Computed values

S4SnSr2 [#40], uniaxial [100] strain of -2%
functional: HSE06@PBE
calculated smallest valence-to-conduction band gap at the same k-point: 3.540 eV

Ta2Mo2Co11Ni [Amm2]
functional: EAM (force field)
wavenumber of the lowest-lying optical phonon at the Brillouin zone centre (negative if imaginary): 55.21 cm^-1

InN2Sc [#123]
functional: SCAN
CBM effective mass: 0.13 m_0

CNa [#142], +1.5% equibiaxial strain in (001)
functional: PBE
strain energy: 1.532 meV atom⁻¹
half-trace of the in-plane stress tensor (compression negative): 0.933 GPa

I6Li2Pd [#139]
functional: PBE
mean density of states in a window of roughly ±0.2 eV centred on E_F: 0.082 states/eV per atom

AlAuSeTe [#25]
functional: LDA
remark: doubtful: it includes the strain energy of another functional's geometry
formation energy per atom: -0.25 eV per atom

Al2NiTi [#225]
functional: PBE
density: 4.692 g/cm³
average nearest-neighbor distance: 2.642 Å
cell parameter a: 6.102 Å
average nearest-neighbor distance at the 8-coordinate Ti site: 2.642 Å

Ga7P4As3 [R3]
functional: GFN1-xTB (tight binding)
elastic stiffness c44: 28.62 GPa
ν_H: 0.286
empirical-model Hv: 4.809 GPa
polycrystalline P-wave velocity: 4.968 km s⁻¹
isotropic aggregate V_S: 2.722 km s⁻¹
Debye temperature from elastic wave velocities: 317.3 K

ScAgS2 [R3m], +1.5% shear strain between [0001] and [11-20]
functional: PBEsol
calculated band gap: 0.97 eV

NaLiTaNbO6 [R3]
functional: HSE06
calculated smallest valence-to-conduction band gap at the same k-point: 4.631 eV

Co2NiSi3V3 [#156], uniaxial [1-100] strain of +1.6%
functional: MACE-MPA-0 (machine-learned potential)
atomic volume: 13.7 A^3/atom

N2NbTa [#25]
functional: PBEsol
cell parameter a: 2.865 Å
length of lattice vector b: 2.931 Å
length of lattice vector c: 5.074 Å
density: 11.76 g/cm³
average nearest-neighbor distance: 2.209 Å
min. Ta–1NN distance: 2.201 Å

Co2Rh3Ru [#12], +1.2% equibiaxial strain in (001)
functional: PBEsol
maximum first-shell Ru–neighbour separation r_max: 2.664 Å
(001) out-of-plane strain: -0.554 %

HfO8SiZr2 [#12]
functional: SCAN
CBM effective mass: 0.73 m_0

Al5Cu3Pt2 [#123], +1.5% equibiaxial strain in (001)
functional: r²SCAN
remark: doubtful
mean density of states in a window of roughly ±0.2 eV centred on E_F: 0.287 states/eV per atom
strain energy: 3.629 meV atom⁻¹

In3Sc [#221], lattice parameters set to LaIn3 values
functional: CHGNet 0.3.0 (machine-learned potential)
compression modulus: 20 GPa

corundum O3V2, +0.75% equibiaxial strain in (0001)
functional: PBEsol
atomic volume: 9.5 A^3/atom
expt.: unstrained O3V2 (R-3c): volume = 9.91 Å³/atom (diffraction)

MgO2Zn [#156]
functional: PBEsol+U
atomic volume: 11.5 A^3/atom

Ir3LaSi2 [#191], lattice parameters set to LaIr3Ge2 values
functional: PET-MAD-S 1.6 (machine-learned potential)
wavenumber of the lowest-lying optical phonon at the Brillouin zone centre (negative if imaginary): 10.85 cm^-1

AgF6FeK2 [#225]
functional: LDA+U
remark: not the ground state
magnetic moment: 0.50 μB/atom

Gd5LiTe8 [#82]
functional: PBE+U
magnetic moment: 0.00 μB/atom

Ga2Sr [#191], uniaxial [1-100] strain of -1.5%
functional: r²SCAN
avg. transverse strain ε_T: 0.225 %

GaLuO3 [#12]
functional: PBE
formation energy per atom: -2.65 eV per atom

GeSiTa2 [#47]
functional: PBE
mean density of states in a window of roughly ±0.2 eV centred on E_F: 0.433 states/eV per atom

GeMoSi7W3 [#8]
functional: PBEsol
atomic volume: 13.5 A^3/atom

GeIr3NiSi3 [#6]
functional: r²SCAN
average nearest-neighbor distance at the 10-coordinate Ir site: 2.636 Å

MnFe7 [P2/m], +3% biaxial strain in the (001) plane
functional: LDA
magnetic moment: 2.02 μB/atom

Al6MoTi [#123], -2.4% equibiaxial strain in (001)
functional: PBEsol
calculated band gap: 0.00 eV

GaInO6Sc2 [#146]
functional: PBE
CBM effective mass: 0.39 m_0

AuCoSi4 [#166], +0.8% equibiaxial strain in (10-10)
functional: vdW-DF
mean density of states in a window of roughly ±0.2 eV centred on E_F: 0.354 states/eV per atom

Pb4SSe2Te [#25]
functional: r²SCAN
CBM effective mass: 0.17 m_0

InLiO2 [#123], P4mm starting geometry
functional: r²SCAN
formation energy per atom: -1.59 eV per atom